Simulation summary

- ZrCuSiAs-type LaZnAsO (P4/nmm, No. 129): r²SCAN+rVV10 calculated bandgap 0.85 eV; vs measured: band gap 1.5 eV (tetragonal ZrCuSiAs-type, quoted from earlier work)
- orthorhombic Cu₂O₃ (Fdd2, No. 43): DFT-r2SCAN (remark: doubtful) reciprocal of the direction-averaged inverse hole effective mass 5.663 m_0
- cubic YLa₃O (Pm3̄m, No. 221): DFT-HSE06 density of electronic states g(E) within roughly 0.4 eV on either side of the Fermi level 0.768 states/eV per atom
- CrCoGa (I4mm): DFT-PBEsol density of electronic states g(E) within roughly 0.4 eV on either side of the Fermi level 0.922 states/eV per atom, electron spin polarization in an energy window around EF 4.64 %, highest spin magnetic moment among all atomic sites 0.092 μB
- CaMgSbI, two-dimensional (2D) nanosheet, two monolayers in the same orientation, iodine above antimony: HSE06+D3 cell length a 4.606 angstrom, average nearest-neighbour interatomic distance 2.988 angstrom, height difference Δz between the highest and lowest atoms 25.47 angstrom, vertical separation of the two layer centers 14.47 angstrom
- Co2FeGa (Fm-3m): DFT-HSE06 (remark: doubtful: it includes the strain energy of another functional's geometry) formation energy -0.30 eV/atom; vs measured: formation enthalpy -103.2 kJ/mol (powder, 298 K, high-temperature direct synthesis calorimetry)
- cubic SrTiO₃: vdW-DF-cx median energy of optical transitions 5.342 eV
- tetragonal V₂Cu₂AlIn (P4/nmm, No. 129), superlattice, 2/2 stacking: DFT-PBEsol density of electronic states g(E) within roughly 0.4 eV on either side of the Fermi level 0.576 states/eV per atom
- chalcopyrite ZnSnAs₂: DFT-PBEsol V/N 25.1 Å³ per atom; vs measured: volume 25.04 Å³/atom (diffraction)
- rhombohedral Sc₄Au₂ZnAl (R3̄m, No. 166): DFT-PBEsol V/N 18.8 Å³ per atom
- MgCdTe2 (P-3m1), 3 + 3 superlattice: DFT-r2SCAN density of electronic states g(E) within roughly 0.4 eV on either side of the Fermi level 0.121 states/eV per atom
- orthorhombic PdPbSe (Pca2₁, No. 29): MACE-MPA-0 (machine-learned potential) formation energy -0.35 eV/atom
- orthorhombic MnFePtNi₃ (Pmmm, No. 47), superlattice, 2/2 stacking: DFT-r2SCAN net spin moment 1.48 μB/atom
- rhombohedral BaCa₂Zn₂Cd₂ (R3̄m, No. 166): DFT-HSE06 density of electronic states g(E) within roughly 0.4 eV on either side of the Fermi level 0.656 states/eV per atom
- hexagonal MgPtAl (P6₃/mmc, No. 194): PET-OMat-S (machine-learned potential) GH 44.79 GPa, E_Hill 117.8 GPa, elastic stiffness coefficient c11 219.2 GPa, elastic stiffness coefficient c12 96.57 GPa, elastic stiffness coefficient c13 66.27 GPa, elastic stiffness coefficient c33 119.4 GPa
- HfRuGe (Pnma): DFT-HSE06 formation energy -0.88 eV/atom
- orthorhombic NbGeO₄ (Cmmm, No. 65), superlattice, 1/1 stacking: DFT-HSE06 density of electronic states g(E) within roughly 0.4 eV on either side of the Fermi level 0.102 states/eV per atom
- orthorhombic Sc₂Zr₃Ti₃P₄ (Pmn2₁, No. 31), superlattice, 2/2 stacking: DFT (LDA) density of electronic states g(E) within roughly 0.4 eV on either side of the Fermi level 0.709 states/eV per atom
- monoclinic In₂Se₂TeS (Cm, No. 8), superlattice, 1/1 stacking: PET-MAD-S 1.6 (machine-learned potential) GH 13.13 GPa, E_Hill 33.04 GPa, maximum zone-centre phonon frequency ω_max of the modelled cell 268.7 1/cm, ν_VRH 0.258, polycrystalline longitudinal elastic wave velocity vl 2.723 km s⁻¹, transverse sound velocity vt of the polycrystalline aggregate 1.556 km s⁻¹
- orthorhombic AgRhCo (Pmm2, No. 25): PET-OMat-S (machine-learned potential) V/N 14.6 Å³ per atom
- orthorhombic LaNiGe₂ (Cmcm, No. 63): DFT-PBEsol V/N 18.8 Å³ per atom
- orthorhombic LaRhIn₂ (Cmcm, No. 63): vdW-DF-cx (remark: doubtful: it includes the strain energy of another functional's geometry) formation energy -0.62 eV/atom
- Hf3Ti3Al2 (Pmm2), 1 + 1 superlattice: MACE-MPA-0 (machine-learned potential) formation energy -0.21 eV/atom
- tetragonal Ta₃Ag (P4/mmm, No. 123): DFT-r2SCAN density of electronic states g(E) within roughly 0.4 eV on either side of the Fermi level 0.846 states/eV per atom
- YLu (P-3m1), 2 + 2 superlattice: r²SCAN+SOC V/N 31.1 Å³ per atom
- trigonal SrCaAg₂P₂ (P3̄m1, No. 164): DFT-r2SCAN mass density 5.084 g/cm³, average nearest-neighbour interatomic distance 2.748 angstrom, cell length a 4.364 angstrom, lattice parameter c 8.026 angstrom, P–neighbour distance averaged over the 3 closest atoms 2.520 angstrom
- Sc6Ru4FeCo (P4/mmm), 1 + 1 superlattice: MACE-MPA-0 (machine-learned potential) GH 55.72 GPa, E_Hill 145.6 GPa, elastic stiffness coefficient c11 239.4 GPa, elastic stiffness coefficient c12 70.35 GPa, elastic stiffness coefficient c13 71.46 GPa, elastic stiffness coefficient c33 222.9 GPa
- trigonal Rb₂Zn₂AsP (P3̄m1, No. 164), superlattice, 2/2 stacking: DFT-HSE06 V/N 27.8 Å³ per atom
- LiNbO3-type MgTiO₃ (R3c, No. 161): PBEsol+DMFT calculated bandgap 4.72 eV; vs measured: MgTiO3 (R-3): band gap 3.7 eV (298 K)
- wurtzite MgS: DFT-PBEsol electron effective mass m* 0.25 m_0
- orthorhombic SnPbO₂ (Pmm2, No. 25), superlattice, 3/3 stacking: r²SCAN+D3(BJ) Pb–neighbour distance averaged over the 4 closest atoms 2.338 angstrom
- orthorhombic FePtMn₂Ni₄ (Amm2, No. 38): DFT-PBEsol net spin moment 1.49 μB/atom